DFT results

ordered Cs0.6Na0.4H (I4/mmm) | HSE06 | calculated band gap E_g 3.6 eV
Ag2TeBr6 (C2/m) | HSE06 | calculated band gap E_g 2.7 eV
Na4CuAuAs2 (Pmma) | HSE06 | calculated band gap E_g 0.4 eV
RbGaSi2Te6 (P1) | HSE06 | calculated band gap E_g 2.1 eV
MgIn2Se4 (P-1) | HSE06 | calculated band gap E_g 1.9 eV
CsScHf2O6 (Imm2) | r2SCAN | calculated band gap E_g 5.3 eV
HfOs (Pm-3m) | r2SCAN | calculated band gap E_g 0.0 eV
RbB2F7 (Cm) | HSE06 | calculated band gap E_g 10.2 eV
BiInSe2I (R3m) | HSE06 | calculated band gap E_g 1.5 eV
NaBO2 (Cmc2_1) | HSE06 | calculated band gap E_g 6.2 eV
marcasite-type RuAs2 | r2SCAN+rVV10 | calculated band gap E_g 0.6 eV; vs measured: band gap 0.69 eV (powder, temperature-dependent resistivity)
RbLiTeO3 (R3m) | HSE06 | calculated band gap E_g 4.0 eV